Computed values

[PET-OMat-S+D3(BJ) (machine-learned potential)] MgB2Se4 [#87]: shear modulus (VRH average) = 21.88 GPa, Young's modulus (Voigt–Reuss–Hill average) = 53.85 GPa, elastic constant C11 = 48.63 GPa, elastic constant C12 = 23.52 GPa, elastic constant C13 = 8.05 GPa, elastic constant C33 = 142.3 GPa
[DFT (PBEsol)] SnCdCu2SeTe3 [#8], under uniaxial strain of -1.5% in the [010] direction: D(E) averaged from about 0.2 eV below to about 0.2 eV above EF = 0.068 states/eV per atom, elastic strain energy = 1.182 meV/atom, uniaxial stress (+ tensile, − compressive) = -0.880 GPa
[DFT (PBEsol)] CaLiAs [#129]: calculated smallest direct gap = 1.316 eV
[r2SCAN+D3(BJ)] Sb2OSeS [#1]: E_form = -0.69 eV per atom
[DFT (PBEsol)] KBrF2 [#194], at the lattice parameters of RbBrF2: lowest optical phonon frequency at Γ (imaginary shown as negative) = 17.69 1/cm, average electronic part of the relative permittivity = 2.080, direction-averaged n(0) = 1.442, Δn (ne − no) = 0.206
[DFT-LDA] B4PAsSb2 [#121]: hole effective mass mh* harmonically averaged over directions = 0.240 m_e
[r2SCAN meta-GGA] Al2SiS [#122]: average electronic part of the relative permittivity = 8.694, direction-averaged n(0) = 2.949
[HSE06+D3(BJ)] PtHf4S6Se4 [#156]: calculated smallest direct gap = 1.813 eV, hole effective mass mh* harmonically averaged over directions = 0.360 m_e
[DFT (PBEsol)] Ag2RhSc [#139]: incompressibility = 140 GPa
[DFT (PBEsol)] ordered TiZnIn0.5Ga0.5 [#187]: volume per atom = 16.0 Å3/atom
[HSE06 hybrid DFT] SnZnCu2Se4 [#121], under uniaxial strain of -1.6% in the [110] direction: calculated smallest direct gap = 0.691 eV, elastic strain energy = 1.584 meV/atom, uniaxial stress (+ tensile, − compressive) = -1.334 GPa [observed: unstrained SnZnCu2Se4 (kesterite, I-4): band gap = 0.96 eV (direct, at zone centre, optical absorption)]
[HSEsol] PtZrGe [#216]: calculated bandgap energy = 1.58 eV
[DFT-LDA] InNi2Mg [#194] (remark: doubtful: it includes the strain energy of another functional's geometry): total-energy difference E − E_Fm-3m = 28.99 meV/atom
[DFT (PBEsol)] K2NaH2F [Cm], -1.2% biaxial strain in the (001) plane: elastic strain energy = 0.799 meV/atom, average in-plane stress (tensile positive) = -0.594 GPa
[HSE06 hybrid DFT] ordered SrGaAlTe0.5S3.5 [#8], under uniaxial strain of +2.4% in the [100] direction: calculated bandgap energy = 3.78 eV
[DFT (PBEsol)] ZnSiN2 [#166], at 6 GPa: lowest optical phonon frequency at Γ (imaginary shown as negative) = 110.5 1/cm, direction-averaged lattice contribution to the thermal conductivity at room temperature = 16.08 W/(m·K), lattice thermal conductivity perpendicular to the c axis at room temperature = 20.19 W/(m·K), average lattice thermal conductivity of the isotopically pure crystal at room temperature = 16.58 W/(m·K)
[DFT (PBEsol)] ZnBeS2 [#8]: me* = 0.40 m_e
[HSE06 hybrid DFT] Sc2Te [I4/mmm]: E_form = -0.85 eV per atom
[Stillinger-Weber (force field)] Zn2CdS3 [#9], at 4 GPa: volume per atom = 20.4 Å3/atom
[DFT (PBEsol)] GaCo2Mg3 [#123]: net magnetic moment μ = 0.15 μ_B/atom
[LDA+SOC] CaSrSb [#139]: lowest optical phonon frequency at Γ (imaginary shown as negative) = 64.69 1/cm
[PET-MAD-S 1.6 (machine-learned potential)] Sn2Cu2Pt [#187]: shear modulus (VRH average) = 29.72 GPa, Young's modulus (Voigt–Reuss–Hill average) = 82.16 GPa, elastic constant C11 = 170.0 GPa, elastic constant C12 = 125.7 GPa, elastic constant C13 = 60.54 GPa, elastic constant C33 = 213.2 GPa
[PET-OMAD-S (machine-learned potential)] Ag2MgGeS4 [#111]: volume per atom = 21.8 Å3/atom
[HSE06 hybrid DFT] MoTi4Nb [#156] (remark: doubtful: it includes the strain energy of another functional's geometry): E_form = 0.06 eV per atom
[r2SCAN meta-GGA] ZnMgGeSeS3 [#1]: transverse wave speed cT in a polycrystalline solid = 2.595 km/s, θD^el = 303.7 K
[DFT-LDA] CaF2-type NiSi2 (remark: without LO-TO splitting): highest phonon wavenumber at q = 0 (without LO–TO splitting) = 335 1/cm
[r2SCAN+SOC] trigonal BaSi2 [#164], (11-20) biaxial strain, ε = -1.5%: D(E) averaged from about 0.2 eV below to about 0.2 eV above EF = 0.303 states/eV per atom, elastic strain energy = 4.119 meV/atom, average in-plane stress (tensile positive) = -1.752 GPa
[PET-OMAD-S+D3(BJ) (machine-learned potential)] 2H-WSe2 [#194], under uniaxial strain of -3% in the [0001] direction: direction-averaged lattice contribution to the thermal conductivity at room temperature = 41.66 W/(m·K), lattice thermal conductivity perpendicular to the c axis at room temperature = 57.75 W/(m·K), κL,c(300 K) = 9.489 W/(m·K), average lattice thermal conductivity of the isotopically pure crystal at room temperature = 45.91 W/(m·K) [observed: unstrained WSe2 (P63/mmc): thermal conductivity = 2.45 W/(m K) (along c, 295 K, time-domain thermoreflectance), thermal conductivity = 40 W/(m K) (in the basal plane, 295 K, time-domain thermoreflectance), thermal conductivity = 2.2 W/(m K) (along c, 295 K, time-domain thermoreflectance)]
[r2SCAN+D3(BJ)-ATM] Mo3Ti [#123]: resistivity–mean free path product in the basal plane = 6.489 10⁻¹⁶ Ω m², ρλ along the c-axis = 6.149 10⁻¹⁶ Ω m², total-energy difference E − E_Immm = 41.43 meV/atom
[vdW-DF3-opt1] H5NBr2 [#44], at the lattice parameters of H5NCl2: calculated bandgap energy = 4.59 eV
[rVV10] ordered Hf0.5Zr0.25Ti0.25SSe [#12] (remark: without LO-TO splitting): highest phonon wavenumber at q = 0 (without LO–TO splitting) = 303 1/cm
[HISS+SOC] Mg2HgS2Se [#160]: elastic constant C13 = 41.03 GPa, elastic constant C33 = 91.47 GPa, elastic constant C44 = 17.10 GPa, Poisson's ratio (Hill) = 0.351, polycrystalline longitudinal sound velocity = 4.368 km/s, transverse wave speed cT in a polycrystalline solid = 2.090 km/s